When N4S5 (#4) is calculated with HSE06+D3(BJ), the computed smallest direct gap is 1.745 eV. When In6GaAlAs8 (R3m) is calculated with r2SCAN (remark: without LO-TO splitting), the highest optical phonon frequency at Γ is 362 cm⁻¹. We ran PBEsol on Cs2SeI4 (#139) ((001) in-plane biaxial strain of -1.5%) and found that its strain energy is 0.941 meV atom⁻¹ and its average in-plane stress (σ_xx + σ_yy)/2 (tensile > 0) is -0.214 GPa. We ran PBEsol on MgZn5Te6 (#25) and found that its bulk modulus B_0 is 47 GPa. When CsZnTlF4 (#107) is calculated with PET-MAD-S 1.6 (machine-learned potential), the shear modulus (VRH average) is 9.24 GPa, the aggregate Young's modulus Y (VRH) is 25.40 GPa, the c11 is 66.32 GPa, the c12 is 27.01 GPa, the c13 is 19.04 GPa and the c33 is 47.14 GPa. We ran HSE12 on Hf3ZrV4Ge4 (I4mm) and found that its computed band-gap energy is 0.00 eV. We ran r2SCAN+D3(BJ) on ZnN6 (#14) and found that its shortest Zn–neighbor distance in the first coordination shell is 1.976 Å and its longest Zn–X distance (X = first-shell neighbor) is 2.034 Å. We ran HSE06+D3(BJ) on AsTe2 (C2/m) and found that its mean atomic volume is 27.0 Å³ per atom. We ran AM05 on Sn2Bi2Te2S3 (#8) (remark: doubtful: the cell and its end members may not have kept one structure) and found that its mixing energy relative to Sn2Bi2Te5 and Sn2Bi2S5 in the Cm structure is 36.38 meV atom⁻¹. We ran PET-OMat-S+D3(BJ) (machine-learned potential) on GeBiSe3 (R-3) and found that its bulk modulus B_0 is 29 GPa. When Ti2Pt2PbSi (R3m) is calculated with r2SCAN, the harmonic average of the effective mass of holes over crystal directions is 0.681 m₀. We ran HSE06 on RbBr2 (#12) and found that its computed smallest direct gap is 3.338 eV. We ran PBEsol on BaCaPCl (#160) and found that its ΔE_f is -1.68 eV per atom. When CdI2-type SiS2 (#164) ((0001) in-plane biaxial strain of -1.5%) is calculated with rVV10, the minimum optical phonon frequency ω_min at the Γ point (imaginary modes negative) is 224.4 cm⁻¹. When In3AlN4 (P-43m) (+2% biaxial strain in the (001) plane) is calculated with r2SCAN, the strain energy is 5.642 meV atom⁻¹ and the average in-plane stress (σ_xx + σ_yy)/2 (tensile > 0) is 3.223 GPa. When BaSr2O3 (#63) is calculated with LDA, the mean atomic volume is 17.1 Å³ per atom. We ran SOGGA on AlB2-type CrB2 (P6/mmm) (+1.5% biaxial strain in the (11-20) plane) and found that its minimum optical phonon frequency ω_min at the Γ point (imaginary modes negative) is 414.3 cm⁻¹. When ZnSe (#225) is calculated with LDA (remark: without LO-TO splitting), the highest optical phonon frequency at Γ is 90 cm⁻¹. Experiment gives ZnSe (zinc blende, F-43m) a highest zone-centre phonon of 205 cm⁻¹ (powder, 300 K, Raman scattering). When NbCu5 (#65) is calculated with HSE06, the D(E) averaged from about 0.2 eV below to about 0.2 eV above E_F is 0.263 states/eV per atom. We ran HISS on K2SCl6 (#12) (remark: doubtful) and found that its harmonic average of the effective mass of holes over crystal directions is 1.885 m₀. When Nb2VS3 (#155) is calculated with HSE06 (remark: doubtful: it includes the strain energy of another functional's geometry), the ΔE_f is -0.99 eV per atom. When Mg2HfZr3In6 (I4mm) (at 4.5 GPa) is calculated with TM, the mean atomic volume is 20.5 Å³ per atom. We ran HISS on Zr2AuB2 (#65) and found that its computed band-gap energy is 0.00 eV. We ran r2SCAN on Sr2LiSi (Amm2) and found that its mean atomic volume is 31.7 Å³ per atom.